According to r2SCANh, YCu8Ga7O16 (space group C2/m, No. 12) has a V/N of 11.3 A^3/atom. According to r2SCAN+rVV10, Hg3TeS2 (space group Imm2, No. 44) has a V/N of 28.4 A^3/atom. At the r2SCAN+rVV10 level, Sc3Pt2In3 (space group P-62m) shows a V/N of 20.0 A^3/atom. At the r2SCAN level, Zn16Hf15MoO48 (space group P1, No. 1) shows a V/N of 11.7 A^3/atom. According to r2SCAN+rVV10, Ag4TeSe5 (space group I4/m) has a V/N of 21.5 A^3/atom. At the HSE06 level, Sr6LaCr(BO3)6 (space group R-3, No. 148) shows a V/N of 12.8 A^3/atom. At the r2SCAN+rVV10 level, Li2GeO3 (space group Cmc21, No. 36) shows a V/N of 10.4 A^3/atom. Experiment gives it a volume of 10.66 Å³/atom (diffraction). At the r2SCANh level, Zn8Ga16Ge7N32Po (space group I-42m, No. 121) shows a V/N of 11.5 A^3/atom. At the r2SCAN level, TiVC2 (space group C2/m, No. 12) (spin polarisation off) shows a V/N of 9.5 A^3/atom. According to HSE06+D3, HfSe15O32 (space group Cm, No. 8) has a V/N of 14.2 A^3/atom. At the r2SCAN level, NdNiGa4 (space group Cmcm, No. 63) shows a V/N of 17.6 A^3/atom. At the r2SCAN level, SrCd2 (space group Imma) shows a V/N of 29.0 A^3/atom. As measured, it has a volume of 28.46 Å³/atom (diffraction). At the r2SCAN level, DyUN2 (space group R-3m) shows a V/N of 14.7 A^3/atom. According to r2SCAN, Sr2Y2O5 (space group C2/m, No. 12) has a V/N of 16.1 A^3/atom. According to r2SCAN, Nb4BeC2 (space group Cmcm, No. 63) has a V/N of 13.1 A^3/atom. At the r2SCAN level, TcSb2 (space group Pnnm, No. 58) shows a V/N of 22.4 A^3/atom. At the r2SCAN+D4 level, Bi4Se3 (space group R-3m, No. 166) shows a V/N of 31.2 A^3/atom. At the r2SCAN0 level, m-Li2ZrO3 shows a V/N of 10.0 A^3/atom. At the r2SCANh level, Sc2MoO6 (space group P42/mnm) shows a V/N of 11.6 A^3/atom. According to r2SCAN, CdZn4S5 (space group I-4, No. 82) has a V/N of 20.6 A^3/atom. At the r2SCAN level, HfIrSi (space group Pnma, No. 62) shows a V/N of 15.7 A^3/atom. According to r2SCAN, OsMo17N36 (space group Cm, No. 8) has a V/N of 9.5 A^3/atom. According to r2SCAN+rVV10, Mn2Rh (space group I4/mmm) has a V/N of 13.9 A^3/atom. At the r2SCAN level, TaRh4Zn3 (space group P4/mmm, No. 123) shows a V/N of 13.9 A^3/atom. According to r2SCAN, Tl2Ti2O5 (space group C2/m, No. 12) has a V/N of 16.2 A^3/atom. According to r2SCAN+rVV10, SrIn2Bi2 (space group P63/mmc) has a V/N of 35.5 A^3/atom. According to r2SCAN+rVV10, 4Hb-TaSe2 (space group P63/mmc) has a V/N of 22.0 A^3/atom. Experimentally, TaSe2 (P63/mmc) has a volume of 21.75 Å³/atom (diffraction). At the r2SCAN+rVV10 level, RuSi2 (space group Cmce, No. 64) shows a V/N of 13.9 A^3/atom. According to r2SCAN+rVV10, YFe (space group R-3m, No. 166) has a V/N of 23.0 A^3/atom. At the r2SCAN level, Nb3CP (space group Cmcm, No. 63) shows a V/N of 14.1 A^3/atom. At the r2SCANh level, Pb8Zr7MoO24 (space group Pm-3m, No. 221) shows a V/N of 14.1 A^3/atom. According to r2SCAN+U, orthorhombic La2CoO4 has a V/N of 13.9 A^3/atom. Measurements on it find a volume of 13.50 Å³/atom (diffraction).